Ni21InB20 (Pm-3m); DFT-r2SCAN; bulk modulus B0: 228 GPa
Y-Ni-Sn compound Y3NiSn3 (C2/m, No. 12); DFT-r2SCAN; E_f: -0.78 eV/atom
Sc-Pb compound ScPb2 (P6222, No. 180), (10-10) surface plane; DFT-r2SCAN; work function φ: 3.85 eV
3R-ZrCl2; r2SCAN+rVV10; magnetic moment: 0.00 μB/atom
BN (F-43m); r2SCAN+D4; mean atomic volume: 5.8 Å^3/atom; vs measured: volume = 5.91 Å³/atom (diffraction)
thallium cadmium oxide Tl2CdO2 (P-3m1, No. 164); DD-r2SCANH with spin-orbit coupling; DD-r2SCANH minimum direct gap minus fundamental gap: 0.80 eV
rhenium nitride Re2N (P63/mmc, No. 194), (0001) surface plane; DFT-r2SCAN; surface energy per unit area: 1.18 J/m^2
Al3O4(OH) (C2), (310) surface; DFT-r2SCAN (remark: may be polar); surface energy per unit area: 1.66 J/m^2
CaHfZr2C2N2 (R3m); DFT-r2SCAN; shear modulus: 155 GPa; modulus of elasticity: 371 GPa
Cu2Si2As2SeS (Pm, No. 6); DFT-r2SCAN; E_f: -0.30 eV/atom
SrCu2O2 (I41/amd); DFT-HSE06; theoretical bandgap energy: 3.14 eV; vs measured: band gap = 3.3 eV
lutetium zinc gold oxide LuZn3AuO5 (R3m, No. 160); DFT-r2SCAN; crystal density: 8.15 g/cm³; signed distance to the hull of all other phases (positive above): 36 meV/atom; cohesive energy: 4.57 eV/atom
Sr2SF2 (P-3m1, No. 164); DD-RSH-CAM; theoretical electronic band gap from the dielectric-dependent range-separated hybrid DD-RSH-CAM: 6.20 eV
copper scandium aluminum oxide Cu7ScAl6O14 (R-3, No. 148), substitutional nitrogen on the oxygen site (N_O); the study of a defect (r2SCAN, against HSE06's band edges, with one trapped carrier's self-interaction removed); formation energy of the defect with the Fermi level at mid-gap, under growth conditions that favour it: 3.31 eV
rubidium potassium scandium telluride RbK2Sc9Te12 (P-31m, No. 162); r2SCAN+rVV10; E_surf for the lowest-energy termination of the most easily formed face: 0.40 J/m^2
SrSn3Sb4 (Pnma); r2SCAN+rVV10; crystal density: 6.02 g/cm³; signed distance to the hull of all other phases (positive above): -21 meV/atom; cohesive energy: 3.28 eV/atom; DOS at EF: 0.02 per eV per atom
Sc10GeN9 (P4mm, No. 99), non-spin-polarized; DFT-r2SCAN; mean atomic volume: 12.7 Å^3/atom
mercury beryllium oxide HgBeO2 (I-42d, No. 122); r2SCAN+rVV10; shear modulus: 48 GPa; modulus of elasticity: 131 GPa
yttrium germanide Y5Ge4 (Cmce, No. 64); DFT-r2SCAN; mean atomic volume: 24.4 Å^3/atom; vs measured: Y5Ge4 (Pnma): volume = 24.04 Å³/atom (298 K, diffraction)
Ni-Pd-Pt compound Ni2PdPt2 (R-3m, No. 166); DFT-r2SCAN; crystal density: 14.82 g/cm³; signed distance to the hull of all other phases (positive above): 41 meV/atom; cohesive energy: 5.02 eV/atom; DOS at EF: 0.42 per eV per atom
CoRh2Zn (Fm-3m); DFT-r2SCAN; E_f: -0.21 eV/atom
Ca-Sm-Pt compound CaSmPt2 (Amm2, No. 38); DFT-r2SCAN; mean atomic volume: 22.9 Å^3/atom
lead oxide Pb12O17 (P1, No. 1); DFT-r2SCAN; magnetic moment: 0.00 μB/atom
Al13Gd9Ca3Si7O44N4 (C2, No. 5); PBEsol ΔSCF, scaled to measurement; Ce³⁺ 4f→5d_1 excitation energy: 2.33 eV; Eem(Ce³⁺, 5d → 4f): 1.93 eV